First-principles data

crystal & space group & system & functional & remark & result & experimental value \\
\hline
Sn$_4$SiGe$_5$ & Imm2 & (001) biaxial strain, ε = +3% & rev-vdW-DF2 & - & electronic DOS in a window of about ±0.2 eV centered on the Fermi energy 0.109 states/eV per atom & - \\
TaNbAsSb & Imm2 & - & PBE & - & electronic DOS in a window of about ±0.2 eV centered on the Fermi energy 0.234 states/eV per atom; average Fermi velocity 3.594 10⁵ m/s & - \\
CdMn$_3$Te$_4$ & P$\bar{3}$m1 & uniaxially strained by +3% along [11$\bar{2}$0] & PBE & not the ground state & electronic DOS in a window of about ±0.2 eV centered on the Fermi energy 0.560 states/eV per atom; spin polarisation near the Fermi level 19.84 %; highest spin moment of any atom 3.988 μB; ΔE vs. the undeformed cell 2.616 meV atom⁻¹; σ (uniaxial, tension positive) 1.193 GPa & - \\
V$_3$Mn$_3$Sn$_2$ & Pm & - & r2SCAN & doubtful & electronic DOS in a window of about ±0.2 eV centered on the Fermi energy 0.680 states/eV per atom; spin polarisation near the Fermi level 9.95 %; highest spin moment of any atom 2.959 μB & - \\
rock-salt ScN & Fm$\bar{3}$m & cell parameters taken from HfN & PBEsol & - & electronic DOS in a window of about ±0.2 eV centered on the Fermi energy 0.027 states/eV per atom; G$_{VRH}$ 158.7 GPa; Hill Young's modulus E$_H$ 375.1 GPa; second-order elastic constant C$_{11}$ 389.9 GPa; second-order elastic constant C$_{12}$ 99.76 GPa; second-order elastic constant C$_{44}$ 168.5 GPa & - \\
LaMn2Ge2 & I4/mmm & -1.5% biaxial strain in the (001) plane & LDA & - & electronic DOS in a window of about ±0.2 eV centered on the Fermi energy 0.622 states/eV per atom; spin polarisation near the Fermi level 0.65 %; highest spin moment of any atom 1.730 μB; ΔE vs. the undeformed cell 4.542 meV atom⁻¹; ⟨σ$_∥$⟩ (tension positive) -2.775 GPa & unstrained LaMn2Ge2 (I4/mmm): ordered moment = 3 μB (for Mn, 2 K, neutron diffraction) \\
SiPb & I$\bar{4}$m2 & - & PBEsol & - & electronic DOS in a window of about ±0.2 eV centered on the Fermi energy 0.493 states/eV per atom; average Fermi velocity 11.54 10⁵ m/s & - \\
La$_3$Ni$_2$B$_2$N$_3$ & I4/mmm & - & rSCAN & - & electronic DOS in a window of about ±0.2 eV centered on the Fermi energy 0.352 states/eV per atom & - \\